Calculated properties

With MACE-MPA-0 (machine-learned potential), we obtain for orthorhombic W$_3$Mo$_4$ (No. 42) a bulk elastic modulus of 336 GPa. With HSE06 hybrid DFT, we obtain for cubic Gd$_3$InO (No. 221) a calculated energy band gap of 0.00 eV. Calculations on hexagonal Zr$_3$ReAl$_3$Si$_2$ (No. 189) (uniaxial strain ∥ [0001]: +3%, transverse dimensions constant) with HSE06 hybrid DFT yield a density of electronic states g(E) within roughly 0.2 eV on either side of the Fermi level of 0.433 states/eV per atom, a strain energy E$_s$ of 12.10 meV/atom and a uniaxial stress (tension positive) of 7.378 GPa. Calculations on rhombohedral Mg$_2$Hg$_3$Zn$_2$Te$_7$ (No. 160) with SevenNet-0+D3(BJ) (machine-learned potential) yield a mean atomic volume of 32.4 Å³/atom. Calculations on tetragonal FeNi$_6$Sb (No. 123) with DFT-LDA (remark: doubtful: it includes the strain energy of another functional's geometry) yield a formation energy from the elements of -0.10 eV atom⁻¹. With MEAM (force field), we obtain for rhombohedral Pt$_4$Cu$_3$ (No. 146) (-0.5% strain applied along the [1$\bar{1}$00] axis) a mean atomic volume of 13.9 Å³/atom. Calculations on MnTcF6 (Fm-3m) (spins ferromagnetic) with TASK (remark: doubtful) yield a hole effective mass (harmonic mean over directions) of 1.293 mₑ. Calculations on rhombohedral CdGa$_2$SiO$_6$ (No. 146) with vdW-DF3-opt1 (remark: doubtful) yield a hole effective mass (harmonic mean over directions) of 2.161 mₑ. With GFN1-xTB (tight binding), we obtain for InAl5As4P2 (P3m1) (at 4 GPa) a mean atomic volume of 21.1 Å³/atom. With DFT (PBEsol), we obtain for tetragonal LaIrAs (No. 109) (remark: doubtful: the average over energy may be far from the value at the Fermi level itself, and can even change the other way) a density of electronic states g(E) within roughly 0.2 eV on either side of the Fermi level of 0.575 states/eV per atom. Experimentally, AsS (α-realgar, P21/c) has a band gap of 2.4 eV. With HSE06+D3(BJ), we obtain for trigonal AsS (arsenic monosulfide) (No. 164) a calculated energy band gap of 0.37 eV. In experiments on unstrained SrNbO3 (Pnma), the volume is 13.07 Å³/atom (diffraction). Calculations on cubic SrNbO$_3$ ((111) biaxial strain, ε = +1.6%) with r2SCAN meta-GGA yield a mean atomic volume of 13.4 Å³/atom. Calculations on cubic In$_2$Sn (No. 225) (lattice fixed to that of In$_2$Pb) with DFT-LDA yield a calculated energy band gap of 0.00 eV. Calculations on trigonal Fe$_3$Co$_2$Ni (No. 164) with revTPSS (remark: doubtful: it includes the strain energy of another functional's geometry) yield a formation energy from the elements of -0.01 eV atom⁻¹. Calculations on rhombohedral perovskite potassium niobate (strained +0.75% in shear between [11$\bar{2}$0] and [1$\bar{1}$00]) with HSE06 hybrid DFT yield a mean nearest-neighbour distance of 2.047 Å, a shortest bond length from K to its first coordination sphere of 2.745 Å and a first-shell K bond distance (max.) of 2.941 Å. Calculations on tetragonal Cd$_3$Hg$_2$S$_3$Te$_2$ (No. 119) with Stillinger-Weber (force field) yield a mean atomic volume of 28.2 Å³/atom. Calculations on tetragonal MgZrO$_3$ (magnesium zirconate) (No. 99) with r2SCAN meta-GGA yield a mean atomic volume of 14.1 Å³/atom. With r2SCAN meta-GGA, we obtain for Fe2CoAl2Ga2 (Fmmm) (-1.5% biaxial strain in the (001) plane) a density of electronic states g(E) within roughly 0.2 eV on either side of the Fermi level of 0.365 states/eV per atom, a strain energy E$_s$ of 7.361 meV/atom and a half-trace of the in-plane stress tensor (compression negative) of -6.145 GPa. Measurements on unstrained UMn2Ge2 (I4/mmm) find a band gap of 0 eV (a metal, no gap). Calculations on tetragonal UMn$_2$Ge$_2$ (No. 139) ((001)-plane biaxial strain: +3.6%, cell clamped out of plane) with HLE17 (remark: doubtful) yield a calculated energy band gap of 0.00 eV. Calculations on orthorhombic Zn$_2$SnSiAs$_4$ (No. 40) with r2SCAN meta-GGA yield a density ρ of 5.093 g/cm^3, a mean nearest-neighbour distance of 2.410 Å, an a-axis lattice constant of 8.107 Å, a b lattice parameter of 8.099 Å, a lattice parameter c of 11.46 Å and an average distance from the Si site to its 4 nearest neighbors of 2.439 Å. With r2SCAN meta-GGA, we obtain for rhombohedral TiFeO$_3$ (No. 167) (remark: not the ground state) a net spin moment of 0.80 μB per atom. Calculations on ScAgCu4 (F-43m) with HSE06 hybrid DFT yield a formation energy from the elements of -0.20 eV atom⁻¹. Calculations on monoclinic C$_5$H$_8$Te$_3$ (No. 15) (4 GPa) with rVV10 yield a mean atomic volume of 12.2 Å³/atom. Calculations on orthorhombic Nb$_8$Rh (No. 69) with MACE-MPA-0 (machine-learned potential) yield a formation energy from the elements of -0.13 eV atom⁻¹.